First-principles data

Crystal; Symmetry; Case; experiment; Functional; Average volume per atom [Å^3/atom]
ZnCoHf; Cmcm; under uniaxial strain of -0.75% in the [100] direction; -; DFT-PBEsol; 15
β-tungsten diphosphide; -; -1% biaxial strain parallel to (100); unstrained WP2 (Cmc21): volume = 14.64 Å³/atom (diffraction); DFT-PBEsol; 14
antiperovskite Mn3ZnN; Pm-3m; -; volume = 11.88 Å³/atom (diffraction); DFT-PBEsol; 10
In2Ga3P2As3; Imm2; -; -; HSEsol; 23
Ga3NAs2; P3m1; at 1.5 GPa; -; SevenNet-l3i5 (machine-learned potential); 19
Li2TiF6; P-31m; -; Li2TiF6 (P42/mnm): volume = 10.64 Å³/atom (diffraction); DFT-PBEsol; 10
GaNb2P; R-3m; -; -; DFT-HSE06; 17
In4PtPd7; P-1; -; -; SevenNet-0 (machine-learned potential); 17
MgBe5S2Te4; P3m1; +1.5% uniaxial strain along [0001]; -; DFT-HSE06; 21
silver gallium oxide; I-42d; under uniaxial strain of +2.4% in the [110] direction; unstrained AgGaO2 (Pna21): volume = 13.59 Å³/atom (293 K, diffraction); SevenNet-0 (machine-learned potential); 14
Al2B3As3Sb2; Imm2; at 8 GPa; -; MACE-MPA-0 (machine-learned potential); 18
AlCuHf; P-6m2; -; -; optB88-vdW; 16
Cs2SrCdCl6; Fm-3m; +1.6% biaxial strain in the (110) plane; -; DFT-r2SCAN; 33
Pt2NbCd; P4/mmm; -; -; DFT (LDA); 16
Cu2Sb-type MnAlGe; P4/nmm; at 15 GPa; MnAlGe (P4/nmm) at ambient pressure: volume = 15.15 Å³/atom (diffraction); r²SCAN+rVV10; 13
ZnTeO4; P2/c; at 8 GPa; -; DFT-r2SCAN; 11
PtNb2Ta2; Cm; -; -; SevenNet-l3i5 (machine-learned potential); 18
ordered Sc0.25In0.5Ga0.25N; C2/m; +1.5% biaxial strain parallel to (010); -; DFT-r2SCAN; 12
ScAg5; P4/mmm; -; -; DFT-PBEsol; 18
BaSrN6Cl2; Pm; -; -; B3LYP+SOC; 19
AlZnNO; Pca2_1; -; -; DFT-r2SCAN; 11
NiRhIrHf; Pmmm; -; -; DFT-PBEsol; 14
V2Co3Ni; Cmmm; at 10 GPa; -; DFT (LDA); 10
CdHg5S4Te2; P3m1; -; -; SOGGA; 28